{"formula": "HgZnSeTe", "sg": "R3m", "xc": "HSE06", "calculated smallest direct gap [eV]": 0.580, "hole mass (harmonic mean over directions) [m_e]": 0.129}
{"formula": "rock-salt SrS", "sg": "Fm-3m", "case": "+1.6% uniaxial strain along [111]", "xc": "HSE06", "calculated smallest direct gap [eV]": 3.966, "expt.": "unstrained SrS (NaCl type, Fm-3m): smallest direct gap 4.83 eV (single crystal, 2 K, direct gap at X point)"}
{"formula": "YInS2", "sg": "R-3m", "case": "on the lattice of ScInS2", "xc": "optB88-vdW", "calculated smallest direct gap [eV]": 1.363}
{"formula": "scheelite CaWO4", "xc": "LAK", "calculated smallest direct gap [eV]": 4.672}
{"formula": "GeInSbSe", "sg": "P3m1", "case": "using the GeGaSbSe cell parameters", "xc": "EV93", "calculated smallest direct gap [eV]": 0.686}
{"formula": "β-SrCN2", "sg": "R-3m", "case": "under 4 GPa", "xc": "HSE06", "calculated smallest direct gap [eV]": 5.548}
{"formula": "PbMg4SeTe4", "sg": "I4/mmm", "case": "at 4 GPa", "xc": "r2SCAN", "calculated smallest direct gap [eV]": 1.250}
{"formula": "Ca3AlAsO3", "sg": "P6_3/mmc", "xc": "BLYP", "calculated smallest direct gap [eV]": 0.882}
{"formula": "AsSI", "sg": "C2/m", "xc": "HSE06+D3(BJ)", "calculated smallest direct gap [eV]": 2.061, "hole mass (harmonic mean over directions) [m_e]": 0.463}
{"formula": "CsBi2F7", "sg": "Cmmm", "case": "under 2.5 GPa", "xc": "r2SCAN0", "calculated smallest direct gap [eV]": 5.975}
{"formula": "CdZnSeTe", "sg": "R3m", "case": "+0.8% equibiaxial strain in (10-10)", "xc": "DD-RSH-CAM", "calculated smallest direct gap [eV]": 1.658}
{"formula": "CdZn3S2Se2", "sg": "Amm2", "case": "using the MgZn3S2Se2 cell parameters", "xc": "GLLB-SC", "calculated smallest direct gap [eV]": 2.324}
{"formula": "CaO2", "sg": "Cmcm", "case": "under biaxial strain of +3% in the (001) plane, other dimensions fixed", "xc": "HSE06", "calculated smallest direct gap [eV]": 4.867, "energy relative to the unstrained cell [meV/atom]": 10.98, "mean in-plane stress, positive in tension [GPa]": 4.109}
{"formula": "In2BP3", "sg": "I-4m2", "xc": "HSE06", "calculated smallest direct gap [eV]": 1.052}
{"formula": "KGaBr3", "sg": "C2/m", "xc": "HSE06", "calculated smallest direct gap [eV]": 4.156}
{"formula": "stannite Cu2CdSiTe4", "sg": "I-42m", "case": "under biaxial strain of +3% in the (110) plane, other dimensions fixed", "xc": "evGW@r2SCAN", "calculated smallest direct gap [eV]": 0.684}
{"formula": "TiIrCdAl", "sg": "F-43m", "xc": "evGW@r2SCAN", "calculated smallest direct gap [eV]": 1.215}
{"formula": "BiGaO3", "sg": "Cm", "xc": "r2SCANh+SOC", "calculated smallest direct gap [eV]": 3.774}
{"formula": "ScAl2N3", "sg": "I-4m2", "case": "under uniaxial strain of +1% in the [001] direction", "xc": "DD-RSH-CAM", "calculated smallest direct gap [eV]": 4.276}
{"formula": "HfZr4S3Se7", "sg": "P3m1", "xc": "HSEsol", "calculated smallest direct gap [eV]": 1.599}
{"formula": "Ba3NF3", "sg": "Pm-3m", "xc": "TASK", "calculated smallest direct gap [eV]": 1.834}
{"formula": "MgCdZn2S4", "sg": "Cm", "case": "+2.4% equibiaxial strain in (001)", "xc": "LDA", "calculated smallest direct gap [eV]": 1.590}
{"formula": "4H-SnS2", "sg": "P6_3mc", "case": "shear strain of +3.38% between the [1-100] and [0001] directions", "xc": "SCAN+rVV10", "calculated smallest direct gap [eV]": 1.808, "expt.": "unstrained SnS2 (P-3m1): smallest direct gap 2.88 eV (optical measurement)"}
{"formula": "ordered Cd0.75Hg0.25Te", "sg": "R3m", "case": "[1-100] axis strained by +2.25%, remaining dimensions unchanged", "xc": "r2SCAN", "calculated smallest direct gap [eV]": 0.428, "expt.": "Cd0.75Hg0.25Te (alloy, F-43m): optical gap 1.03 eV (film, electrodeposited, annealed at 300 C, optical absorption)"}
{"formula": "CsScS2", "sg": "P-3m1", "xc": "LC-ωPBE", "calculated smallest direct gap [eV]": 7.918}
{"formula": "BeAg2PbSe4", "sg": "I-4", "xc": "HSE06", "calculated smallest direct gap [eV]": 0.734, "hole mass (harmonic mean over directions) [m_e]": 0.385}
{"formula": "Mg2CdZn2Te5", "sg": "R3m", "xc": "MS0", "calculated smallest direct gap [eV]": 1.493}
{"formula": "MgTiN2", "sg": "R-3m", "case": "+3% equibiaxial strain in (0001)", "xc": "r2SCAN", "calculated smallest direct gap [eV]": 1.649}
{"formula": "Ga2AlP2As", "sg": "Imm2", "case": "+1% equibiaxial strain in (010)", "xc": "HSE12", "calculated smallest direct gap [eV]": 2.777}
{"formula": "NbOCl2Br", "sg": "C2/m", "case": "at 4 GPa", "xc": "HSE06+D3(BJ)", "calculated smallest direct gap [eV]": 3.093}
{"formula": "GaNbO4", "sg": "C2/m", "xc": "DD-r2SCANH+SOC", "calculated smallest direct gap [eV]": 6.517}
{"formula": "ordered Mg0.75Cd0.25S", "sg": "R-3m", "case": "using the Mg3ZnS4 cell parameters", "xc": "HSE06", "calculated smallest direct gap [eV]": 3.412}